First-principles data

Task: estimate the WC result for V2CO (R-3m).
Answer: density of states within about 0.2 eV of the Fermi level 0.531 states/eV per atom and mean Fermi velocity 4.014 10⁵ m/s

Task: estimate the DFT-PBE result for CoO (P63/mmc, No. 194) (lattice fixed to that of FeO).
Answer: density of states within about 0.2 eV of the Fermi level 1.198 states/eV per atom, mean Fermi velocity 1.536 10⁵ m/s and largest spin moment on one atom 2.337 μB
Experimentally, unstrained CoO (rock salt, Fm-3m) has an ordered moment of 3.8 μB (for Co).

Task: estimate the DFT (LDA) result for a two-dimensional crystal of TaTe2 (+1.5% in-plane biaxial strain).
Answer: density of states within about 0.2 eV of the Fermi level 0.954 states/eV per atom, energy relative to the unstrained cell 4.090 meV/atom and mean in-plane stress, positive in tension 1.467 N/m

Q: What does DFT-PBEsol give for IrCuAl (P3m1, No. 156) (pressurized to 9 GPa)?
A: The density of states within about 0.2 eV of the Fermi level is 0.435 states/eV per atom and the mean Fermi velocity is 5.728 10⁵ m/s.

Q: What does DFT-PBE give for L12 Fe3Ga (Pm-3m, No. 221) (under uniaxial strain of -1.6% in the [001] direction)?
A: The density of states within about 0.2 eV of the Fermi level is 0.459 states/eV per atom, the spin polarisation near the Fermi level is -34.16 %, the largest spin moment on one atom is 2.416 μB, the energy relative to the unstrained cell is 0.417 meV/atom and the uniaxial stress, positive in tension is -0.661 GPa.
In experiments on unstrained Fe3Ga (Fm-3m), the ordered moment is 1.5 μB (for Fe, 298 K, site A).

Task: estimate the DFT-r2SCAN result for a sheet of TaSe2 (-0.75% uniaxial strain along a shortest lattice vector).
Answer: density of states within about 0.2 eV of the Fermi level 0.765 states/eV per atom, energy relative to the unstrained cell 0.593 meV/atom and uniaxial stress, positive in tension -0.738 N/m

Q: What does DFT-r2SCAN give for CuSbBiS (P4/nmm, No. 129) (pressurized to 3 GPa)?
A: The density of states within about 0.2 eV of the Fermi level is 0.417 states/eV per atom.

Task: estimate the optB86b-vdW result for rock-salt SnSb (Fm-3m) (remark: doubtful: the k-mesh, or the interpolation on it, may be too coarse).
Answer: density of states within about 0.2 eV of the Fermi level 0.478 states/eV per atom and mean Fermi velocity 13.01 10⁵ m/s

Q: What does DFT (LDA) give for Pd2Ag3 (P4/mmm)?
A: The density of states within about 0.2 eV of the Fermi level is 0.311 states/eV per atom.

Q: What does DFT-PBEsol give for Li4VO4 (I-4, No. 82)?
A: The density of states within about 0.2 eV of the Fermi level is 0.483 states/eV per atom, the spin polarisation near the Fermi level is 99.59 % and the largest spin moment on one atom is 0.853 μB.

Task: estimate the LAK result for SbAgSn2Al2 (P-6m2, No. 187) (remark: doubtful).
Answer: density of states within about 0.2 eV of the Fermi level 0.335 states/eV per atom

Q: What does DFT-PBEsol give for InAuO (Cmme) (-3% biaxial strain in the (100) plane)?
A: The density of states within about 0.2 eV of the Fermi level is 0.090 states/eV per atom, the energy relative to the unstrained cell is 8.351 meV/atom and the mean in-plane stress, positive in tension is -2.041 GPa.

Q: What does TPSS give for WMoP3N (Cm, No. 8)?
A: The density of states within about 0.2 eV of the Fermi level is 0.179 states/eV per atom.

Task: estimate the DFT-r2SCAN result for PtIrNi2Si4 (Pm).
Answer: density of states within about 0.2 eV of the Fermi level 0.229 states/eV per atom

Q: What does DFT-PBE give for CoPtPdNi (Pmmm, No. 47)?
A: The density of states within about 0.2 eV of the Fermi level is 1.334 states/eV per atom, the mean Fermi velocity is 2.810 10⁵ m/s, the spin polarisation near the Fermi level is -68.63 % and the largest spin moment on one atom is 1.937 μB.

Q: What does DFT-PBE give for Sr2NbTiO6 (P4/mmm, No. 123) (under uniaxial strain of +2% in the [001] direction)?
A: The density of states within about 0.2 eV of the Fermi level is 0.206 states/eV per atom, the energy relative to the unstrained cell is 4.269 meV/atom and the uniaxial stress, positive in tension is 5.157 GPa.

Q: What does DFT-PBEsol give for B31 NiSi (pressurized to 3 GPa)?
A: The density of states within about 0.2 eV of the Fermi level is 0.249 states/eV per atom.

Task: estimate the vdW-DF-cx result for HfTiN2 (P-6m2).
Answer: density of states within about 0.2 eV of the Fermi level 0.276 states/eV per atom and mean Fermi velocity 4.966 10⁵ m/s

Task: estimate the DFT (LDA) result for Hf3N2 (R3m).
Answer: density of states within about 0.2 eV of the Fermi level 0.610 states/eV per atom

Q: What does DFT-PBE give for InSbPAs (Pmm2, No. 25) (-1.5% biaxial strain parallel to (010)) (remark: doubtful: the k-mesh, or the interpolation on it, may be too coarse)?
A: The density of states within about 0.2 eV of the Fermi level is 0.255 states/eV per atom and the mean Fermi velocity is 6.276 10⁵ m/s.

Q: What does AM05 give for Ba2BiTaO6 (P4/mmm, No. 123) (lattice fixed to that of Sr2BiTaO6) (remark: doubtful)?
A: The density of states within about 0.2 eV of the Fermi level is 0.108 states/eV per atom.

Q: What does revPBE give for β-FeB (Pnma) (-1% biaxial strain in the (001) plane)?
A: The density of states within about 0.2 eV of the Fermi level is 0.800 states/eV per atom, the spin polarisation near the Fermi level is -63.22 % and the largest spin moment on one atom is 1.263 μB.
Experiment gives unstrained FeB (Pnma) an ordered moment of 1.1 μB (for Fe, 4 K, magnetisation).

Q: What does DFT (LDA) give for Hg3Sb (Pm-3m, No. 221) (lattice fixed to that of In3Sb) (remark: doubtful)?
A: The density of states within about 0.2 eV of the Fermi level is 0.573 states/eV per atom and the mean Fermi velocity is 8.007 10⁵ m/s.

Task: estimate the DFT-PBEsol result for HfW2MoN4 (P-6m2, No. 187) (+1.5% [0001] uniaxial strain, lateral dimensions fixed).
Answer: density of states within about 0.2 eV of the Fermi level 0.379 states/eV per atom, energy relative to the unstrained cell 4.817 meV/atom and uniaxial stress, positive in tension 10.37 GPa

Q: What does DFT-PBE give for TiCo2Al (P4/mmm, No. 123) (+1% biaxial strain parallel to (001)) (remark: doubtful)?
A: The density of states within about 0.2 eV of the Fermi level is 0.610 states/eV per atom and the spin polarisation near the Fermi level is 34.86 %.

Q: What does optB88-vdW give for GeSi4C (P3m1, No. 156)?
A: The density of states within about 0.2 eV of the Fermi level is 0.084 states/eV per atom.

Task: estimate the DFT-PBE result for fluorite-type CoSi2 (Fm-3m).
Answer: density of states within about 0.2 eV of the Fermi level 0.339 states/eV per atom and mean Fermi velocity 7.513 10⁵ m/s

Q: What does DFT (LDA) give for In3NTe3 (P-62m, No. 189) (lattice fixed to that of Sc3NTe3)?
A: The density of states within about 0.2 eV of the Fermi level is 0.523 states/eV per atom.

Task: estimate the DFT-PBE result for Ti2NbTa2C5 (C2/m, No. 12) (+1.5% biaxial strain parallel to (100)).
Answer: density of states within about 0.2 eV of the Fermi level 0.340 states/eV per atom, energy relative to the unstrained cell 8.579 meV/atom and mean in-plane stress, positive in tension 8.774 GPa

Task: estimate the DFT-PBE result for AgAl (P213, No. 198).
Answer: density of states within about 0.2 eV of the Fermi level 0.247 states/eV per atom

Q: What does LAK give for InTe (C2/m, No. 12) (pressurized to 1.5 GPa)?
A: The density of states within about 0.2 eV of the Fermi level is 0.216 states/eV per atom and the mean Fermi velocity is 6.012 10⁵ m/s.

Q: What does DFT-r2SCAN give for RhGe (Pnma) (+2.4% uniaxial strain along [100])?
A: The density of states within about 0.2 eV of the Fermi level is 0.433 states/eV per atom, the energy relative to the unstrained cell is 5.351 meV/atom and the uniaxial stress, positive in tension is 4.767 GPa.